BP [P3m1] by DFT (r2SCAN) -> modulus of elasticity in shear 174 GPa, Young's modulus E 389 GPa; vs observed: BP (F-43m): shear modulus = 136 GPa, Young's modulus = 362 GPa (polycrystal, nanoindentation)
PaON [Pnma] by DFT (r2SCAN) -> modulus of elasticity in shear 80.9 GPa, Young's modulus E 212 GPa
Pd₂CuAg₅ [P4/mmm] by DFT (r2SCAN) -> modulus of elasticity in shear 33 GPa, Young's modulus E 91 GPa
Ba2YO3F [P4/nmm] by DFT (r2SCAN) -> modulus of elasticity in shear 37 GPa, Young's modulus E 96 GPa
HfNF [Fdd2] by DFT (r2SCAN) -> modulus of elasticity in shear 77.2 GPa, Young's modulus E 201 GPa
MgTiW₃N₆ [P3̄1m] by DFT (r2SCAN) -> modulus of elasticity in shear 179 GPa, Young's modulus E 438 GPa
SrBeO₂ [I4̄2d] by DFT (r2SCAN) -> modulus of elasticity in shear 58 GPa, Young's modulus E 151 GPa
Ir₃Ga₂Sn₂ [I4/mmm] by DFT (r2SCAN) -> modulus of elasticity in shear 44 GPa, Young's modulus E 117 GPa
LiSi₂N₃ [Cmc2₁] by DFT (r2SCAN) -> modulus of elasticity in shear 132 GPa, Young's modulus E 314 GPa
LiBO2 [I-42d] by DFT (r2SCAN) -> modulus of elasticity in shear 121 GPa, Young's modulus E 293 GPa
Al₃BO₆ [P2₁] by DFT (r2SCAN) -> modulus of elasticity in shear 146 GPa, Young's modulus E 362 GPa
rutile CrO2 [P42/mnm] by DFT (r2SCAN) -> modulus of elasticity in shear 125 GPa, Young's modulus E 321 GPa
La₅P₄Se [Immm] by r²SCAN+rVV10 -> modulus of elasticity in shear 47 GPa, Young's modulus E 118 GPa
DyScS₃ [Pnma] by DFT (r2SCAN) -> modulus of elasticity in shear 39 GPa, Young's modulus E 101 GPa
K5LiSc6Cl12F12 [P21] by DFT (r2SCAN) -> modulus of elasticity in shear 17 GPa, Young's modulus E 40 GPa
MgWN₂ [P6₃/mmc] by DFT (r2SCAN) -> modulus of elasticity in shear 214 GPa, Young's modulus E 512 GPa
Th₂N₂S [P3̄m1] by DFT (r2SCAN) -> modulus of elasticity in shear 66 GPa, Young's modulus E 169 GPa
Rh₂S₃ [Pbcn] by DFT (r2SCAN) -> modulus of elasticity in shear 87 GPa, Young's modulus E 222 GPa
BeCo₂O₄ [Fd3̄m] by DFT (r2SCAN) -> modulus of elasticity in shear 145 GPa, Young's modulus E 364 GPa
sodalite-type Mg₄P₆N₁₂S by DFT (r2SCAN) -> modulus of elasticity in shear 78 GPa, Young's modulus E 201 GPa
ScGa₅(BO₃)₆ [P3̄] by DFT (r2SCAN) -> modulus of elasticity in shear 110 GPa, Young's modulus E 281 GPa
marcasite-type OsP₂ by DFT (r2SCAN) -> modulus of elasticity in shear 172 GPa, Young's modulus E 410 GPa
CsBe₂F₅ [P4₁32] by DFT (r2SCAN) -> modulus of elasticity in shear 10 GPa, Young's modulus E 27 GPa
HfZr₂Ga₅Bi₂ [I4/mmm] by DFT (r2SCAN) -> modulus of elasticity in shear 54 GPa, Young's modulus E 135 GPa